NO3Cl (#19) | HSE06+D3 | theoretical lowest direct bandgap 5.20 eV | density 1.95 g cm⁻³ | formation energy with respect to competing phases 54 meV per atom
CoO2 (#205) | r2SCAN+U | theoretical lowest direct bandgap 0.11 eV
Bi4TeSe5 (#6) | DFT-HSE06 | theoretical lowest direct bandgap 0.63 eV
FeSbTe (#14) | DFT-HSE06 | theoretical lowest direct bandgap 1.07 eV
Mg2ZnN2 (I4/mmm) | DFT-r2SCAN | theoretical lowest direct bandgap 0.84 eV
Li2MgS2 (P-3m1) | DFT-HSE06 | theoretical lowest direct bandgap 4.89 eV | density 2.13 g cm⁻³
Rb2MnCl4 (#139) | DFT-HSE06 | theoretical lowest direct bandgap 5.60 eV
Cs2Ti2O5 (#12) | DFT-HSE06 | theoretical lowest direct bandgap 5.17 eV
Ra3MoO6 (#12) | DFT-HSE06 | theoretical lowest direct bandgap 3.62 eV
BeGaBS4 (#82) | DFT-HSE06 | theoretical lowest direct bandgap 3.83 eV
CsTl2TaO4 (#44) | DFT-HSE06 | theoretical lowest direct bandgap 4.04 eV | density 6.58 g cm⁻³
TlInS2-III | r2SCANh | theoretical lowest direct bandgap 2.22 eV | density 6.62 g cm⁻³ | formation energy with respect to competing phases -17 meV per atom [observed: TlInS2 (layered, C2/c): smallest direct gap = 2.58 eV (10 K, absorption and reflection spectroscopy)]
BaZnO2 (#122) | DFT-HSE06 | theoretical lowest direct bandgap 3.94 eV
CaCl2 (#225) | DFT-HSE06 | theoretical lowest direct bandgap 6.27 eV [observed: CaCl2 (Pnnm): band gap = 10.5 eV (single crystal, XPS and quantum yield)]
CsHgBr2Cl (P4/mbm) | DFT-HSE06 | theoretical lowest direct bandgap 1.90 eV
KOH·2H2O (#105) | DFT-HSE06 | theoretical lowest direct bandgap 6.28 eV